## Ni12GaTe20Br3 (space group P-3m1, no. 164)
r2SCAN+rVV10 results
total magnetic moment per atom: 0.00 μB/atom

## arsenopyrite-type RuSbTe
r2SCAN+rVV10 results
enthalpy of formation: -0.37 eV/atom

## ThRu2P2 (space group P3_221, no. 154)
HSE06 results
calculated E_gap: 0.54 eV

## Cs2Zn3S4 (space group Ibam, no. 72)
an optimally tuned hybrid (PBE-based) results
optimally tuned short-range exact-exchange fraction: 31.4 %
⟨r²⟩ − ⟨r⟩² of the Wannier function used for tuning: 2.82 Å²

## Ba31CaTi7SiN32 (space group P1, no. 1)
r2SCANh results
calculated E_gap: 1.83 eV

## Rh2In3As (space group Fmm2, no. 42)
r²SCAN results
average volume per atom: 18.8 A^3/atom

## MoSi62As (space group R3m)
r²SCAN results
enthalpy of formation: 0.04 eV/atom

## Pt4Al (space group I4/m, no. 87)
r²SCAN results
average volume per atom: 15.0 A^3/atom

## Zr3InN (space group Cmcm, no. 63)
r²SCAN results
modulus of elasticity in shear: 79 GPa
modulus of elasticity: 198 GPa

## Sc3Ti13C14 (space group Pm-3m, no. 221), H interstitial defect
r²SCAN results
binding energy of a single interstitial H atom: 1.41 eV
volume occupied by a single inserted H atom: -0.2 Å^3
change in total cell magnetisation on addition of one hydrogen atom: 0.00 μB

## Li3Cu(C6H4O3N)4·4H2O (space group P1, no. 1)
DD-r2SCANH with spin-orbit coupling results
calculated E_gap: 3.59 eV

## Ir2Si3S3 (space group R-3)
derived from a search for surface states (r2SCAN) results
remark: may differ on a face or cut of like energy
fraction of the bulk semilocal band gap retained at the surface: 63 %

## HgIn4Ge4Si5As6 (space group Cc, no. 9)
HSE06 results
calculated E_gap: 0.94 eV

## CoAl2O4 (space group Fd-3m, no. 227)
r2SCAN+U results
modulus of elasticity in shear: 100 GPa
modulus of elasticity: 260 GPa
experiment: Young's modulus 285 GPa (ceramic, 298 K, extrapolated to zero porosity)

## CoCu12(110) surface (space group Im-3, no. 204)
PBEsol results
γ_surf: 1.70 J/m2

## Cu2HgO4 (space group Pbcm, no. 57)
HSE06 results
calculated minimum direct band gap: 1.56 eV

## Mg6B14O26(SO4) (space group R3)
HSE06 results
calculated E_gap: 6.56 eV

## Ca3SiO (space group P6_3/mmc, no. 194)
HSE06 results
calculated minimum direct band gap: 1.30 eV
mass density: 2.57 g/cm^3
energy above the lowest-energy combination of other phases: 57 meV atom⁻¹
experiment: Ca3SiO (Pnma): band gap 0.87 eV (powder, diffuse reflectance)

## ScMoGe(30-31) surface (space group P-62m, no. 189)
r²SCAN results
γ_surf: 1.77 J/m2

## WPt3 (space group C2/m)
r²SCAN results
modulus of elasticity in shear: 120 GPa
modulus of elasticity: 316 GPa

## Cd3TeO6 (space group R-3)
HSE06 results
average volume per atom: 13.6 A^3/atom

## Ta5CN4 (space group R-3m)
r²SCAN results
average volume per atom: 10.8 A^3/atom

## In2(CN2)3 (space group P321, no. 150)
r²SCAN results
mass density: 3.81 g/cm^3
energy above the lowest-energy combination of other phases: 34 meV atom⁻¹
cohesive energy per atom: 5.13 eV/atom

## HfReN3 (space group Cmcm, no. 63)
r²SCAN results
mass density: 13.03 g/cm^3
energy above the lowest-energy combination of other phases: 108 meV atom⁻¹
cohesive energy per atom: 6.45 eV/atom
electronic density of states at the Fermi level N(E_F): 0.42 per eV per atom